Computed values

compound; symmetry; method; average volume per atom [Å³/atom]; observed
Nb2PN; P-6m2, No. 187; r²SCAN+rVV10; 13.2; -
UIrGa5; P4/mmm, No. 123; DFT-PBEsol; 17.6; volume 17.96 Å³/atom (diffraction)
AuCu3-type LaSn3; -; DFT-r2SCAN; 27.7; volume 27.17 Å³/atom (diffraction)
PbSnO3; R3c, No. 161; DFT-PBEsol; 13.6; PbSnO3 (Fd-3m): volume 15.39 Å³/atom (diffraction)
SnS; F-43m, No. 216; r²SCAN+rVV10; 33.5; SnS (Pnma): volume 24.54 Å³/atom (diffraction)
MgTi2N3; Immm, No. 71; DFT-r2SCAN; 9.6; -
HfZrN2; P6_3/mmc, No. 194; DFT-r2SCAN; 11.9; -
BaPd3In2; P6mm, No. 183; DFT-r2SCAN; 22.0; -
K2ZnGeS4; I-4; DFT-r2SCAN; 25.1; -
LuPtSi; P-6m2, No. 187; DFT-PBEsol; 17.8; -
WSeBr4; Cc, No. 9; r²SCAN+rVV10; 30.3; -
LiThH4; P4/mmm, No. 123; DFT-r2SCAN; 11.8; -
KOCN; Pbcm, No. 57; DFT-r2SCAN; 16.0; -
PbTi(BO3)2; R-3, No. 148; DFT-r2SCAN; 11.4; -
MgPd4Ga3; Im-3m, No. 229; DFT-r2SCAN; 14.7; -
Mg3Sb2; P-3m1; DFT-r2SCAN; 26.2; volume 26.18 Å³/atom (diffraction)
SbSCl; Pna2_1, No. 33; r²SCAN+D4; 25.7; -
LiV2O5F; Cm, No. 8; r²SCAN+rVV10; 10.8; -
Ba4MgCd3; Im-3m, No. 229; DFT-r2SCAN; 38.9; -
MoRuGa6; Cmmm; DFT-r2SCAN; 18.5; -
LaGaSb2; I-42d, No. 122; DFT-r2SCAN; 27.9; -
La3Ga; Pm-3m; r²SCANh; 30.4; -
TaWN; P4/nmm; optB86b-vdW; 12.4; -
KY(SeO3)2; Pnma, No. 62; DFT-r2SCAN; 16.8; volume 16.55 Å³/atom (298 K, diffraction)